First-principles data

When PbO2 (P42/mnm) is measured, the formation enthalpy is -277.4 kJ/mol, or -0.9584 eV/atom (tetragonal, 298 K). When rutile PbO$_2$ is calculated with vdW-DF3-opt2, the energy of formation is -0.94 eV/atom. Experimentally, K2Se (Fm-3m) has a formation enthalpy of -373 kJ/mol (CaF2 structure (C1), 298 K). When antifluorite K2Se (Fm-3m) is calculated with r2SCANh, the energy of formation is -1.32 eV/atom. When hexagonal La$_3$CuGeSe$_7$ (No. 173) is calculated with MS2, the energy of formation is -1.50 eV/atom. When LiSrAlF$_6$ (LiSAF) is calculated with revPBE, the energy of formation is -3.46 eV/atom. When MgZn2-type HfAl$_2$ is calculated with PBE+D3, the energy of formation is -0.47 eV/atom. We ran optB86b-vdW on Ta$_2$AlC MAX phase (No. 194) and found that its energy of formation is -0.57 eV/atom. Experiment gives ZrC (Fm-3m) a formation enthalpy of -197 kJ/mol (cubic). When rock-salt ZrC (Fm-3m) is calculated with OFR2, the energy of formation is -1.05 eV/atom. In experiments on HfSi (Pnma), the formation enthalpy is -142 kJ/mol (298 K). We ran rev-vdW-DF2 on FeB-type HfSi (Pnma) and found that its energy of formation is -0.81 eV/atom. We ran optB86b-vdW on orthorhombic PdSe$_2$ and found that its energy of formation is -0.27 eV/atom. Experimentally, MgS (rock-salt, Fm-3m) has a formation enthalpy of -351 kJ/mol, or -1.82 eV/atom (298 K). We ran DFT-LDA on cubic MgS (No. 216) and found that its energy of formation is -1.45 eV/atom. When rock-salt YS (Fm-3m) is calculated with vdW-DF2, the energy of formation is -2.08 eV/atom. When monoclinic NaSbS$_2$ is calculated with OFR2, the energy of formation is -0.73 eV/atom. When monoclinic Tl$_2$CeP$_2$S$_7$ (No. 14) is calculated with r2SCAN+rVV10, corrected for spin-orbit coupling, the energy of formation is -0.87 eV/atom. In the lab, PtS2 (P-3m1) shows a formation enthalpy of -108.8 kJ/mol, or -0.3759 eV/atom. We ran HSE06, corrected for spin-orbit coupling on 1T-PtS$_2$ (No. 164) (remark: it relaxed far from the starting structure) and found that its energy of formation is -0.45 eV/atom. When tetragonal AuCsBr3 perovskite is calculated with r2SCAN+rVV10, the energy of formation is -1.03 eV/atom. We ran r2SCAN meta-GGA on orthorhombic La$_4$Ni$_3$O$_{10}$ (No. 64) and found that its energy of formation is -2.69 eV/atom. When monoclinic CsBiGeS$_4$ (No. 14) is calculated with r2SCAN0, the energy of formation is -0.79 eV/atom. Experimentally, Cu6Sn5 (C2/c) has a formation enthalpy of -77.4 kJ/mol (η', 298 K). We ran B3LYP on monoclinic Cu$_6$Sn$_5$ (No. 15) and found that its energy of formation is 0.09 eV/atom. When K3Ta2AsS11 (Cc) is calculated with r2SCAN-L, the energy of formation is -0.96 eV/atom. When hexagonal VCo$_3$ (No. 194) is calculated with rVV10, the energy of formation is -0.19 eV/atom. In experiments on Ti2O3 (R-3c), the formation enthalpy is -1521 kJ/mol (298 K, Kubaschewski thermochemical tables). When corundum-type Ti2O3 (R-3c) is calculated with SCAN, the energy of formation is -3.21 eV/atom. When NaVSi2O6 (C2/c) is calculated with MS2, the energy of formation is -2.67 eV/atom. When CaWO4 (I41/a) is measured, the formation enthalpy is -392.5 kcal/mol (298 K). When CaWO4 (I41/a) is calculated with vdW-DF3-opt2, the energy of formation is -2.85 eV/atom. As measured, RbCl (Fm-3m) has a formation enthalpy of -2.256 eV/atom (B1, 298.15 K). We ran r2SCANh on B1 RbCl and found that its energy of formation is -2.24 eV/atom.